DFT results

Task: estimate the r2SCANh result for triclinic Ir₂BaO₅ [#2].
Answer: volume 14.0 Å³/atom

Q: What does r2SCAN+rVV10 give for trigonal HfAu₂S₃ [#164]?
A: The volume is 22.7 Å³/atom.

Q: What does r²SCAN give for tetragonal CoLu [#141]?
A: The volume is 19.5 Å³/atom.

Task: estimate the r²SCAN result for monoclinic InTiSrSi₂ [#11].
Answer: volume 21.5 Å³/atom

Q: What does r2SCAN+rVV10 give for hexagonal SnKAs [#186]?
A: The volume is 31.0 Å³/atom.
Measurements on SnKAs (P63mc) find a volume of 31.21 Å³/atom (diffraction).

Q: What does r²SCAN give for orthorhombic Al₄Co [#65]?
A: The volume is 14.9 Å³/atom.

Task: estimate the r²SCAN result for Cr3CAs [Cmcm] (no spin).
Answer: volume 11.1 Å³/atom

Q: What does r²SCAN give for orthorhombic Ag₄Ba₂O₃ [#63]?
A: The volume is 18.9 Å³/atom.

Q: What does r2SCAN+U+rVV10 give for trigonal GaCoBiO₆ [#150]?
A: The volume is 10.5 Å³/atom.

Task: estimate the r²SCAN result for tetragonal CoCa₂H₄ [#139].
Answer: volume 12.6 Å³/atom

Task: estimate the r²SCAN result for tetragonal Cr₂ScLiSi₂ [#99].
Answer: volume 16.6 Å³/atom

Task: estimate the r²SCAN result for orthorhombic GeNbO₄ [#33] (no spin).
Answer: volume 11.8 Å³/atom

Q: What does r²SCAN give for orthorhombic Al₆CuPd₃Fe₂ [#71]?
A: The volume is 13.4 Å³/atom.

Q: What does r2SCAN+rVV10 give for orthorhombic ZrRh₂S₅ [#63]?
A: The volume is 17.0 Å³/atom.

Q: What does r2SCAN+U give for monoclinic CrNi₂CuO₆ [#11]?
A: The volume is 10.3 Å³/atom.

Q: What does r2SCAN+rVV10 give for Sc(AsF6)F2 [P212121]?
A: The volume is 13.9 Å³/atom.